| compound | space group | case | lab value | theory | volume [Å3/atom] |
|---|---|---|---|---|---|
| hafnium titanate | No. 113 | (001) in-plane biaxial strain of -0.8% | - | MS2 | 11 |
| SrCuSF | No. 129 | - | volume = 16.94 Å³/atom (diffraction) | PBEsol | 16 |
| platinum palladium phosphide (PtPd3P) | No. 12 | - | - | mBEEF | 15 |
| TaCo3 intermetallic | No. 166 | - | volume = 12.21 Å³/atom (diffraction) | SevenNet-l3i5 (machine-learned potential) | 12 |
| Co6LiZnGa4 | I4/mmm | +1% biaxial strain in the (100) plane | - | SevenNet-l3i5 (machine-learned potential) | 12 |
| Ti3Nb3CN5 | P3m1 | - | - | PBEsol | 10 |
| MgLuPd4In2 intermetallic | No. 166 | uniaxial strain ∥ [0001]: -0.75% | - | PBEsol | 17 |
| Ga2Al2N3As | No. 8 | - | - | PET-OMAD-S (machine-learned potential) | 13 |
| zirconium molybdenum tungsten nitride (Zr6MoWN12) | No. 8 | uniaxial strain ∥ [010]: +0.5% | - | PET-MAD-S 1.6 (machine-learned potential) | 12 |
| tantalum selenide (Ta2Se3) | No. 11 | (001) in-plane biaxial strain of +1.5% | - | HSE06 | 20 |
| indium gallium aluminum phosphide (In2Ga4AlP7) | No. 160 | - | - | PET-OMAD-S (machine-learned potential) | 22 |
| YAl2CNO | No. 166 | - | - | r²SCAN | 12 |
| manganese(II) selenide | No. 164 | (0001) in-plane biaxial strain of -2% | unstrained MnSe (P63mc): volume = 24.70 Å³/atom (diffraction) | r2SCAN+rVV10 | 24 |
| WMo2S2Se4 | No. 8 | - | - | r2SCAN+D3(BJ) | 20 |
| lithium lutetium sulfide (LiLuS2) | No. 166 | (0001) in-plane biaxial strain of -3% | - | PBEsol | 18 |
| Cd5Hg2STe6 | No. 8 | (001) in-plane biaxial strain of +2.4% | - | r²SCAN | 34 |
| Ag10Au2In3Ga intermetallic | No. 47 | - | - | MACE-MPA-0 (machine-learned potential) | 19 |
| mercury tin arsenide (HgSnAs) | No. 5 | - | - | PET-OMat-S (machine-learned potential) | 29 |
| Mg3P2O8 | No. 64 | (001) in-plane biaxial strain of -1% | unstrained Mg3P2O8 (P21/c): volume = 12.18 Å³/atom (diffraction) | PBEsol | 10 |
| tantalum niobium tungsten carbide (TaNb6WC4) | No. 156 | at 2 GPa | - | PET-OMat-S (machine-learned potential) | 14 |
| CsMg3ZnSbAs2 | No. 25 | - | - | r²SCAN | 28 |
| Ti2Ta2Ru2Co3Ni3 | No. 8 | - | - | MACE-MPA-0 (machine-learned potential) | 13 |
| zinc telluride | No. 181 | - | ZnTe (F-43m): volume = 28.08 Å³/atom (diffraction) | r²SCAN | 26 |
| calcium lithium antimonide (CaLiSb2) | No. 139 | - | - | PBEsol | 24 |